crystal & symmetry & case & functional & remark & result & experiment \\
\hline
KNiO2 & P2_12_12_1 & transition: Néel & r2SCAN+U fit to orders, mean field & - & Néel temperature in the mean-field approximation from a fit to the energies of magnetic configurations 762 K & - \\
Cs7Na5Ce4F24 & Cm & - & r2SCAN+U & the magnetic order is undecided & magnetic moment per atom 0.10 Bohr magnetons per atom & - \\
NaNiAs & P6_3/mmc & - & r2SCAN & - & crystallographic density D_x 4.48 g/cm³; signed distance to the hull of all other phases (positive above) 142 meV/atom; crystal binding energy relative to isolated atoms 3.15 eV atom⁻¹; D(E_F) 0.66 per eV per atom & - \\
In3AlF6 & Immm & - & HSE06 & - & computed E_g (direct) 3.95 eV & - \\
antiferrodistortive europium titanate & - & - & PBE & - & shear modulus μ 83.2 GPa; Young's modulus of elasticity 216 GPa & EuTiO3 (Pm-3m): Young's modulus 280 GPa (from the resonant ultrasound elastic moduli of Li et al.) \\
half-Heusler TaIrSn & - & - & r2SCAN & - & V/N 19.8 Å3/atom & - \\
FeVF8 & P2_1 & - & r2SCAN+U & - & V/N 14.0 Å3/atom & - \\
DyRh4In3 & Im-3m & - & r2SCAN & - & ΔH_f -0.69 eV atom⁻¹ & - \\
YCu3Te3 & R-3 & - & HSE06 & - & computed E_g (direct) 1.76 eV & YCu3Te3 (trigonal, P-3): band gap 0.72 eV (thermal gap from conductivity) \\
LaOsSbO & P4/nmm & - & r2SCAN & - & crystallographic density D_x 9.62 g/cm³; signed distance to the hull of all other phases (positive above) 193 meV/atom; crystal binding energy relative to isolated atoms 6.03 eV atom⁻¹; D(E_F) 0.31 per eV per atom & - \\
Na2MnCl4 & Pbam & - & r2SCAN & - & crystallographic density D_x 2.56 g/cm³; signed distance to the hull of all other phases (positive above) 6 meV/atom; crystal binding energy relative to isolated atoms 3.40 eV atom⁻¹ & density 2.53 g/cm³ (Sr2PbO4 type, single crystal, flotation in toluene) \\
Cs3Fe4(PO4)4 & P1 & - & r2SCAN & - & crystallographic density D_x 3.58 g/cm³; signed distance to the hull of all other phases (positive above) 39 meV/atom; D(E_F) 0.46 per eV per atom & - \\
ClO2F3 & Imm2 & - & r2SCAN+rVV10 & - & computed electronic band gap 3.57 eV & - \\
CsK2Bi & F-43m & - & r2SCAN+rVV10 & - & V/N 43.6 Å3/atom & - \\
Nb4WSi3 & I4/mcm & - & PBE & - & V/N 15.8 Å3/atom & - \\
Li9MoTc7O32 & Amm2 & - & r2SCAN & - & O Bader charge -0.91 e & - \\